TPSSh run on SnGeSe4 (space group C2/m) finished: calculated band gap = 0.69 eV
DFT-r2SCAN run on Nb3Ag2 (space group I4/mmm) finished: bulk resistivity at room temperature = 26.1 uOhm cm
DFT-HSE06 run on ZrTiV2O8 (space group P1) finished: net spin moment = 0.17 μB/atom
r²SCAN+D3(BJ)-ATM run on MgCdZnMoO6 (space group R3) finished: lowest zone-centre optic mode frequency (negative when imaginary) = 70.62 cm^-1, average ε∞ = 5.216, isotropically averaged refractive index n(λ → ∞) = 2.284, birefringence (ne − no) = -0.047
HISS run on Cs2K2Cd4As3P (space group Cm) finished: harmonic mean of the directional hole effective masses = 0.136 m₀, energy relative to the composition-weighted average of CsKCd2P2 and CsKCd2As2 in their P-3m1 forms = 2.272 meV per atom
DFT-r2SCAN run on Sr4N2Se (space group Cmcm) finished: density = 4.502 g/cm3, mean nearest-neighbour (NN) spacing = 2.650 angstrom, cell length a = 3.989 angstrom, unit cell dimension b = 13.08 angstrom, c lattice constant = 12.94 angstrom, d_avg (Sr site to first-shell neighbours) = 2.671 angstrom
DFT (LDA) run on InGa3As4 (space group Pmm2), +0.5% biaxial strain in the (010) plane finished: cell volume per atom = 23.6 Å3/atom
r²SCAN+rVV10 run on Nb2MoCo (space group P4/mmm) finished: calculated band gap = 0.00 eV
PET-OMAD-S (machine-learned potential) run on MgPt5 (space group Cmmm), uniaxially strained by +1.5% along [100], zero transverse strain finished: E_strained − E_unstrained = 3.107 meV per atom, stress along the uniaxial loading direction (positive for tension) = 4.361 GPa
PBEsol+D3(BJ) run on Rb4SSe (space group P4/mmm) finished: cell volume per atom = 37.5 Å3/atom
SevenNet-l3i5+D3(BJ) (machine-learned potential) run on MgThBr6 (space group P-31m) finished: enthalpy of formation = -1.83 eV/atom
PET-MAD-S 1.6+D3(BJ) (machine-learned potential) run on PoTeSe4 (space group P2/m), shear strain of +3.6% between the [100] and [010] directions finished: E_strained − E_unstrained = 2.553 meV per atom, shearing stress = 0.799 GPa
DFT-HSE06 run on Pb5Se3Te2 (space group Immm) finished: calculated band gap = 0.77 eV
SCAN run on Ti4PN2S (space group P-6m2) finished: mean density of states in a window of roughly ±0.2 eV centred on EF = 0.390 states/eV per atom
rev-vdW-DF2 run on Ag2SnSe3 (space group Imm2) finished: Debye temperature from elastic wave velocities = 148.1 K
r²SCAN+SOC run on BaSrGa2Sn2 (space group P4mm) finished: enthalpy of formation = -0.43 eV/atom
DFT-HSE06 run on half-Heusler lithium zinc arsenide (space group F-43m), +1% uniaxial deformation along [110] finished: calculated band gap = 1.55 eV; vs observed: unstrained LiZnAs (F-43m): band gap 1.51 eV (300 K, optical absorption edge)
DFT-r2SCAN run on Ba4Se3Te (space group Pmmm), constrained to the Pb4Se3Te lattice finished: mean nearest-neighbour (NN) spacing = 3.101 angstrom, ⟨dNN⟩ (Ba site, 6-fold coordination) = 3.137 angstrom
DFT-HSE06 run on RbCrF6 (space group R-3), under biaxial strain of -3.6% in the (0001) plane, other dimensions fixed finished: lowest zone-centre optic mode frequency (negative when imaginary) = -253.3 cm^-1
DFT-HSE06 run on BaGa2S2Se2 (space group Cccm), constrained to the BaAl2S2Se2 lattice finished: calculated minimum direct band gap = 3.316 eV
DFT-PBEsol run on Nb4VRu (space group P4/mmm) finished: lowest zone-centre optic mode frequency (negative when imaginary) = 82.69 cm^-1, phonon-limited basal-plane resistivity at 300 K = 13.51 uOhm cm, c-axis electron-phonon resistivity at 300 K = 24.74 uOhm cm, electron-phonon mass enhancement parameter λ = 0.571, electron mean free path (EMFP) at 300 K = 5.458 nm
DFT-r2SCAN run on MnRuNiAl (space group F-43m) finished: enthalpy of formation = -0.49 eV/atom
rVV10 run on InAl3Te4 (space group P63mc) finished: elastic stiffness coefficient c13 = 10.99 GPa, elastic stiffness coefficient c33 = 34.17 GPa, elastic stiffness coefficient c44 = 8.61 GPa, ν (Hill average) = 0.263
HISS run on Mg3PtZn2 (space group P4/mmm) (remark: doubtful: the cell may not be fully relaxed) finished: mean density of states in a window of roughly ±0.2 eV centred on EF = 0.202 states/eV per atom
DFT-r2SCAN run on Fe3RuCu2Al6 (space group I4mm) finished: mean density of states in a window of roughly ±0.4 eV centred on EF = 0.545 states/eV per atom, spin polarization ratio near the Fermi energy = -48.95 %, largest normal-mode wavenumber at the simulation cell's Brillouin-zone center = 358.4 cm^-1, maximum atom-resolved spin moment = 2.162 μB, energy relative to the composition-weighted average of Fe2CuAl3 and Ru2CuAl3 in their P4/mmm forms = 9.692 meV per atom
r²SCAN+rVV10 run on CrBr2Cl (space group P1) finished: net spin moment = 0.75 μB/atom
BEEF-vdW run on Sn2Pb3S2Te3 (space group Cm) finished: calculated minimum direct band gap = 0.756 eV
DFT-r2SCAN run on SbGa3Se4TeS (space group Cm) finished: enthalpy of formation = -0.48 eV/atom
PBEsol+SOC run on Sr2GeTe2F2 (space group P-4m2) finished: enthalpy of formation = -2.12 eV/atom
DFT-HSE06 run on K3NaN4I2 (space group Cm) finished: cell volume per atom = 29.2 Å3/atom
SevenNet-l3i5 (machine-learned potential) run on Hf3Rh2Cu (space group P4/mmm) (remark: doubtful: it relaxed to a cell whose proportions differ from the given one's by over 8%) finished: elastic stiffness coefficient c44 = 31.92 GPa, ν (Hill average) = 0.431, isotropic aggregate VP = 3.850 km/s, transverse sound velocity vt of the polycrystalline aggregate = 1.337 km/s, Debye temperature from elastic wave velocities = 174.8 K
PET-MAD-S 1.6 (machine-learned potential) run on AuAgIn3Sn (space group Pmm2) finished: lowest zone-centre optic mode frequency (negative when imaginary) = 38.58 cm^-1